Zr3Se2S4 (P-1), sheet, 1 layer by PBE+D3(BJ) → calculated band gap 0.81 eV
Al₄CuRu(100) surface (I422), 9.0-Å-thick slab by DFT-LDA → work function 4.28 eV
wurtzite ZnS (P63mc) by HSE06 hybrid DFT → calculated widest gap near the Fermi level 3.554 eV, calculated gap between filled and empty levels 3.554 eV [experiment: band gap 3.91 eV (2H, 2 K, gap at Gamma)]
BiSbSTe₂(010) surface (C2/m), 4.2-Å-thick slab by DFT-LDA → ionization potential 5.26 eV
PdCoFe₂ (P4/mmm) by revPBE → density of states within about 0.2 eV of the Fermi level 0.695 states/eV per atom, mean Fermi velocity 3.486 10⁵ m/s, spin polarisation near the Fermi level -59.71 %, largest spin moment on one atom 2.861 μB
NiCo (R3̄m), neutral nickel vacancy, 32-atom simulation cell by r2SCAN meta-GGA → density of states within about 0.4 eV of the Fermi level 1.015 states/eV per atom, spin polarisation near the Fermi level -75.22 %, net spin moment of the cell 40.17 μB, largest spin moment on one atom 1.950 μB
ZnMg₄O₅ (Immm) by SevenNet-l3i5 (machine-learned potential) → volume 9.8 Å³/atom
cadmium thiogallate (C2) by HSE06@PBE → calculated band gap 3.22 eV [experiment: CdGa2S4 (I-4): band gap 3.44 eV]
GeTi₃O₈ (C222), nitrogen atom occupying an oxygen lattice site (site 1 of 3), with 4.17% nitrogen by r2SCAN meta-GGA → net spin moment of the cell 1 μB, largest spin moment on one atom 0.533 μB
Sc3S2N (Immm) by MACE-MPA-0 (machine-learned potential) → transverse speed of sound in a polycrystal 4.301 km/s, elastic Debye temperature 567.2 K
CrCo₂Si Heusler alloy by r2SCAN meta-GGA (remark: doubtful: the average over energy may be far from the value at the Fermi level itself, and can even change the other way) → spin polarisation near the Fermi level 98.17 %
VTiO4 (Cmmm), (010) surface, 6.5 Å film by GGA-PBEsol → density of states within about 0.2 eV of the Fermi level 0.252 states/eV per atom, spin polarisation near the Fermi level 98.02 %, largest spin moment on one atom 0.723 μB
CuIrCs₄C₄ (P3̄m1) by MACE-MPA-0 (machine-learned potential) → formation energy 0.11 eV/atom
Ga3As2Sb (I-4m2), (100) surface, 4.1 Å film by PET-MAD-S 1.6 (machine-learned potential) → surface energy 0.52 J/m2
NbScP₂Br₂ (Pm), 2D sheet, 3 monolayers by DFT-LDA (remark: doubtful) → electron affinity 5.09 eV
ZnCdLi₆ (R3̄m), copper atom occupying a lithium lattice site (next to 1 Cd, 10 Li and 3 Zn), substitution level 1/24 by LAK (remark: doubtful: it includes the strain energy of another functional's geometry) → substitution energy 0.11 eV
Al₂Ga₃InN₆ (P3m1), neutral nitrogen vacancy (site 1 of 6), 36-atom simulation cell by GGA-PBE → mean outward shift of the defect site's first shell of neighbours -0.039 Å, largest shift of a host atom 0.070 Å
wurtzite AlAs (P63mc) by HSE06 hybrid DFT → calculated smallest direct gap 2.429 eV [experiment: AlAs (F-43m): smallest direct gap 3.02 eV (300 K)]
NbMn2Al (Fm-3m), neutral Mn-on-Al antisite, 32-atom cell by GGA-PBE → mean outward shift of the defect site's first shell of neighbours -0.073 Å, largest shift of a host atom 0.073 Å
PbSnCs₄Cl₁₂ (P4/mmm) by PBE+D3(BJ) → calculated band gap 1.78 eV
Ge3BrI5 (P3m1), In substituting for Ge (site 2 of 3), 16.7% In by r2SCAN+rVV10 → lattice constant a 4.197 Å, lattice constant c 20.58 Å, mean distance from the doped site to its 6 nearest neighbours 3.093 Å, change in volume per atom 0.928 %
MgHfO3 (I4/mcm) by GGA-PBEsol → density 6.912 g/cm³, mean distance to the nearest neighbour 2.090 Å, lattice constant a 5.512 Å, lattice constant c 7.933 Å, mean distance from Mg to its 8 nearest neighbours 2.551 Å
AgMg₂ (I4/mmm) by r2SCAN meta-GGA (remark: doubtful) → density of states within about 0.4 eV of the Fermi level 0.198 states/eV per atom
CdI2-type magnesium bromide, 2D sheet, 3 monolayers by HSE06@PBE → electron affinity 2.31 eV